Calculated properties

With r2SCAN+rVV10, we obtain for the magnesium hafnium sulfide MgHf3S6 (space group #148) a shear modulus G of 42 GPa and an elastic modulus of 104 GPa.
With r2SCAN meta-GGA, we obtain for B2 ScCu (space group #221) a root mean square Fermi velocity of 5.73 10⁵ m/s, an ω_p,a of 5.60 eV, an intraband plasma frequency for b-axis polarisation of 5.60 eV and a plasma frequency ω_p along c of 5.60 eV.
Calculations on Li3Ti4PdPt3In3Sn (space group Cm) with HSE06 hybrid DFT yield a calculated minimum direct energy gap of 1.23 eV.
When Cs2TeI6 (Fm-3m) is measured, the optical gap is 1.59 eV (approximate, UV-visible diffuse reflectance). With HSE06 hybrid DFT, we obtain for Cs2TeI6 (cesium hexaiodotellurate(IV)) (space group #225) a calculated band-gap energy of 1.77 eV.
Calculations on TlHfO(AsO4) (space group #33) with r2SCAN meta-GGA yield an atomic volume of 16.5 A^3/atom.
Calculations on CuMn3Te4 (space group P-43m) (double counting: fixed, bands: r2scan, kelvin: 600, wavelength: 5000) with r2SCAN+DMFT at 600 K with no U on the anions and a fixed double counting, paramagnetic, from the conductivity under 0.5 eV yield a DMFT plasma frequency from the optical conductivity below 0.5 eV of 2.01 eV.
Calculations on the bismuth titanium selenide BiTiSe2 (space group #166) with r2SCAN+rVV10 (remark: the magnetic order is undecided) yield a net magnetic moment μ of 0.00 μ_B/atom.
Calculations on the (211) surface of intermetallic AcIn3 (space group #221) with DFT (PBEsol) yield a surface energy σ of 0.61 J/m².
Calculations on KRhTe2 (space group R-3m) with r2SCANh yield a formation energy per atom of -0.81 eV/atom.
Calculations on Ba3WO6 (space group I41/a) with r2SCAN+U yield a formation energy per atom of -2.93 eV/atom.
Calculations on GeAs (germanium monoarsenide) (space group #160) with r2SCAN+rVV10 yield an atomic volume of 24.1 A^3/atom.
Calculations on KPrSnTeSe2 (space group P3m1) with r2SCAN+rVV10 yield a volumetric mass density of 5.04 g/cc and an E_compound − E_competing phases of 48 meV per atom.
With MS2, we obtain for ZrSnO3 (space group R-3) a volumetric mass density of 4.65 g/cc.
With PBEsol, with the gap widened to HSE06's, we obtain for ZrOS (space group P213) (carriers: holes) a high-frequency dielectric constant with the band gap corrected to the HSE06 value of 6.7 and a static relative permittivity ε_r with the bandgap opened to match HSE06 of 16.7.
Calculations on the zirconium aluminum carbide Zr5Al3C7 (space group #156) with r2SCAN meta-GGA yield a volumetric mass density of 5.51 g/cc, an E_compound − E_competing phases of 22 meV per atom, a cohesive energy per atom of 6.92 eV/atom and a DOS at the Fermi level of 0.07 per eV per atom.
Calculations on the strontium calcium vanadium oxide SrCaV2O6 (space group #31) with r2SCAN meta-GGA (remark: the magnetic order is undecided) yield a net magnetic moment μ of 0.20 μ_B/atom.
Calculations on the rubidium bismuth oxide Rb3Bi4O12 (space group #229) with r2SCAN, from the Fermi surface yield an average plasma frequency of 2.36 eV.
With r2SCAN+rVV10, we obtain for the (001) surface of SiO(SO3) (space group #62) an ionization potential of 7.00 eV.
Calculations on the (110) surface of LuHfPt2Sn2 (space group I-42d) with r2SCAN meta-GGA yield a surface energy σ of 1.59 J/m².
Calculations on Bi2MgTiO6 (space group P21/c) with r2SCAN with the gap of HSE06, with independent particles yield a max. principal RI (λ = 450 nm) of 2.72.
With HSE06+D3, we obtain for the mercury beryllium telluride HgBeTe2 (space group #122) an atomic volume of 26.5 A^3/atom.
Calculations on the ruthenium germanide RuGe (space group #62) (spin-orbit: if heavy) with anisotropic Eliashberg theory in r2SCAN yield an anisotropic Eliashberg T_c (r2SCAN, with any spin-orbit correction) of 0.5 K.
Experimentally, Li2O2 (P63/mmc) has an optical gap of 3.0 eV (powder, 295 K, UV/Vis diffuse reflectance). Calculations on Li2O2 (dilithium peroxide) (space group #12) with HSE06 hybrid DFT yield a calculated minimum direct energy gap of 5.11 eV.
With HSE06 hybrid DFT, we obtain for the nickel palladium oxide NiPd3O8 (space group #12) a calculated minimum direct energy gap of 1.34 eV.